{"formula": "ordered W0.5Mo0.5Te2", "case": "2D form", "xc": "PBE0@PBE", "calculated smallest valence-to-conduction band gap at the same k-point [eV]": 2.207}
{"formula": "alpha-titanium", "sg": "#194", "case": "ε = +2.25% along [0001], all other strain components zero", "xc": "GFN1-xTB (tight binding)", "elastic strain energy [meV atom⁻¹]": 8.630, "stress along the uniaxial loading direction (positive for tension) [GPa]": 4.709}
{"formula": "trigonal In5Ga3Se6S2", "sg": "#156", "case": "under uniaxial strain of +0.8% in the [0001] direction", "xc": "PBE+D3(BJ)", "mean atomic volume [Å³ per atom]": 26.9}
{"formula": "FeSi-type osmium monosilicide", "case": "-1% (111) biaxial strain", "xc": "r2SCAN", "elastic strain energy [meV atom⁻¹]": 4.325, "average in-plane stress (σxx + σyy)/2 (tensile > 0) [GPa]": -5.178}
{"formula": "orthorhombic Pd3Cu", "sg": "#65", "case": "cell parameters taken from Ni3Cu", "xc": "LDA", "density of states N(E) averaged over approximately EF ± 0.2 eV [states/eV per atom]": 0.748}
{"formula": "monoclinic ordered W0.6Mo0.4", "sg": "#12", "case": "(001) biaxial strain, ε∥ = +1.6%, ε⊥ = 0", "xc": "LAK", "density of states N(E) averaged over approximately EF ± 0.2 eV [states/eV per atom]": 0.429}
{"formula": "tetragonal Al2Pt", "sg": "#140", "xc": "optB86b-vdW", "formation enthalpy [eV per atom]": -0.69, "experiment": "Al2Pt (Fm-3m): formation enthalpy -0.8706 eV/atom (quoted from the de Boer and Pretorius compilations)"}
{"formula": "cubic Ba2ZrTiO6", "sg": "#225", "case": "ε = +1% along [001], all other strain components zero", "xc": "PBEsol", "elastic strain energy [meV atom⁻¹]": 1.141, "stress along the uniaxial loading direction (positive for tension) [GPa]": 3.028}
{"formula": "trigonal MnZnO2", "sg": "#156", "case": "-1.5% (0001) biaxial strain", "xc": "SevenNet-l3i5 (machine-learned potential)", "elastic strain energy [meV atom⁻¹]": 2.403, "average in-plane stress (σxx + σyy)/2 (tensile > 0) [GPa]": -1.973}
{"formula": "gallium monoselenide", "case": "2D form, +2% in-plane biaxial strain", "xc": "r2SCAN", "calculated smallest valence-to-conduction band gap at the same k-point [eV]": 2.080}
{"formula": "cubic perovskite magnesium metastannate", "xc": "optB88-vdW", "bulk modulus B [GPa]": 143}
{"formula": "orthorhombic Sr2ZrTiO6", "sg": "#38", "xc": "PBEsol", "lowest Γ-point phonon frequency excluding acoustic modes (imaginary reported as negative) [1/cm]": 69.91}
{"formula": "trigonal WMoS3Se", "sg": "#156", "xc": "PBE+D3(BJ)", "unit cell dimension a [angstrom]": 3.181, "c lattice constant [angstrom]": 12.27, "density [g/cm^3]": 7.026, "average nearest-neighbor distance [angstrom]": 2.425}
{"formula": "orthorhombic Zr3GeO8", "sg": "#25", "xc": "rSCAN", "remark": "doubtful: it includes the strain energy of another functional's geometry", "formation enthalpy [eV per atom]": -3.19}
{"formula": "tetragonal ordered CdGa1.5Al1.5", "sg": "#115", "xc": "PBEsol", "density [g/cm^3]": 5.825, "average nearest-neighbor distance [angstrom]": 2.928, "unit cell dimension a [angstrom]": 4.141, "c lattice constant [angstrom]": 8.560, "⟨dNN⟩ (Cd site, 12-fold coordination) [angstrom]": 2.961}
{"formula": "monoclinic RuCo2NiSi8", "sg": "#12", "xc": "PBE", "mean atomic volume [Å³ per atom]": 13.5}
{"formula": "CoSb2Te4", "case": "2D form", "xc": "PBE", "DOS spin polarization near EF [%]": 65.26, "largest local spin magnetic moment μ_spin [Bohr magnetons]": 0.914}
{"formula": "trigonal HfTi2W3N6", "sg": "#156", "case": "-2% (0001) biaxial strain", "xc": "r2SCAN", "unit cell dimension a [angstrom]": 2.832, "c lattice constant [angstrom]": 17.16, "density [g/cm^3]": 12.68, "average nearest-neighbor distance [angstrom]": 2.157, "shortest W–neighbor distance in the first coordination shell [angstrom]": 2.170, "longest W–neighbour distance in the first coordination sphere [angstrom]": 2.196}
{"formula": "orthorhombic ordered Zr0.25Ti0.75O2", "sg": "#21", "case": "under uniaxial strain of +1% in the [010] direction", "xc": "PBEsol+U", "mean atomic volume [Å³ per atom]": 12.2}
{"formula": "cubic Mo2Co", "sg": "#225", "case": "P = 3 GPa", "xc": "PBE", "density of states N(E) averaged over approximately EF ± 0.2 eV [states/eV per atom]": 1.247}
{"formula": "trigonal W3ZrN4", "sg": "#156", "xc": "PBEsol", "density of states N(E) averaged over approximately EF ± 0.2 eV [states/eV per atom]": 0.602}
{"formula": "rhombohedral ScBi2FeO6", "sg": "#146", "xc": "PET-OMat-S (machine-learned potential)", "elastic stiffness c44 [GPa]": 44.58, "Voigt-Reuss-Hill Poisson ratio ν_VRH": 0.298, "speed of sound (longitudinal, polycrystalline) [km/s]": 4.703, "S-wave velocity of the polycrystalline material [km/s]": 2.524, "Debye temperature ΘD from the average sound velocity [K]": 352.7}
{"formula": "orthorhombic ordered Mg0.75Zn0.25O", "sg": "#47", "case": "under uniaxial strain of -1% in the [100] direction", "xc": "HSE06@PBE", "calculated energy band gap [eV]": 4.96}
{"formula": "trigonal SbPbPO6", "sg": "#149", "case": "cell parameters taken from SbPbAsO6", "xc": "PBE", "average nearest-neighbor distance [angstrom]": 1.905, "⟨dNN⟩ (P site, 6-fold coordination) [angstrom]": 1.779}
{"formula": "ScSbTe3", "case": "sheet", "xc": "WC", "hole conductivity effective mass (directional harmonic mean) [mₑ]": 0.307}
{"formula": "famatinite Cu3SbS4", "xc": "PBEsol", "formation enthalpy [eV per atom]": -0.26, "experiment": "formation enthalpy -248 kJ/mol (powder, 298 K, EMF)"}
{"formula": "VN", "sg": "P63/mmc", "xc": "WC", "remark": "doubtful: it includes the strain energy of another functional's geometry", "energy relative to the rock-salt phase [meV atom⁻¹]": -91.49}
{"formula": "trigonal Cu4AlGa3O8", "sg": "#164", "xc": "PBE", "me* [mₑ]": 0.54}
{"formula": "rhombohedral Sc2SeTe2", "sg": "#166", "xc": "rev-vdW-DF2", "elastic stiffness c33 [GPa]": 43.55, "elastic stiffness c44 [GPa]": 12.02, "Voigt-Reuss-Hill Poisson ratio ν_VRH": 0.238}
{"formula": "tetragonal HfPdNi2Ge2", "sg": "#99", "xc": "SevenNet-l3i5 (machine-learned potential)", "lowest Γ-point phonon frequency excluding acoustic modes (imaginary reported as negative) [1/cm]": 61.35}
{"formula": "WZ aluminium arsenide", "xc": "PET-OMat-S (machine-learned potential)", "mean atomic volume [Å³ per atom]": 23.6, "experiment": "AlAs (F-43m): volume 22.67 Å³/atom (diffraction)"}
{"formula": "3R-niobium(IV) sulfide", "sg": "#160", "xc": "LDA", "mean atomic volume [Å³ per atom]": 18.1}